DFT results

WC run on Cu8Ga (I4/mmm, tetragonal) finished: DOS within ~0.2 eV of E_F = 0.308 states/eV per atom
PET-MAD-S 1.6 (machine-learned potential) run on K3Lu3Se2S4 (C2/m, monoclinic) finished: formation energy = -2.08 eV atom⁻¹
PET-OMat-S (machine-learned potential) run on BaMgC2O6 (R-3, rhombohedral) (remark: without LO-TO splitting) finished: highest Γ-point phonon frequency = 1412 1/cm
PBEsol+DMFT run on Sc2RuAl (Fm-3m) finished: largest paramagnetic-state d-shell local moment at long times = 0.085 μB, maximum instantaneous local moment of a d shell = 1.464 μB, quasi-particle mass in units of the bare band mass = 1.055
HSE run on IrRu (Pm-3m, cubic) (remark: doubtful; without LO-TO splitting) finished: highest Γ-point phonon frequency = 146 1/cm
SCAN run on ZrNiSi (Imma, orthorhombic) finished: DOS within ~0.2 eV of E_F = 0.853 states/eV per atom
r2SCAN+rVV10 run on Co4HfNbSi4 (Cmmm) finished: volume per atom = 12.7 Å^3/atom
GGA-PBEsol run on MgCdSSe (P4/mmm) finished: DOS within ~0.2 eV of E_F = 0.096 states/eV per atom, G_H = 39.97 GPa, E_Hill = 102.0 GPa, elastic modulus C11 = 129.0 GPa, elastic modulus C12 = 55.12 GPa, elastic modulus C13 = 45.33 GPa
SevenNet-l3i5 (machine-learned potential) run on Sn4GeTe5 (I4) finished: formation energy = -0.25 eV atom⁻¹
PET-OMAD-S (machine-learned potential) run on SrLaAgS3 (C2/m) finished: formation energy = -1.60 eV atom⁻¹
HSE run on CoCuAl2 (P4/mmm), on the lattice of TiCuAl2 finished: DOS within ~0.2 eV of E_F = 0.312 states/eV per atom, spin polarisation near the Fermi level = -36.66 %, largest on-site spin moment = 1.501 μB
HISS run on CuGaSe2 (P-4m2) finished: volume per atom = 21.8 Å^3/atom; vs observed: CuGaSe2 (I-42d): volume = 21.76 Å³/atom (293 K, diffraction)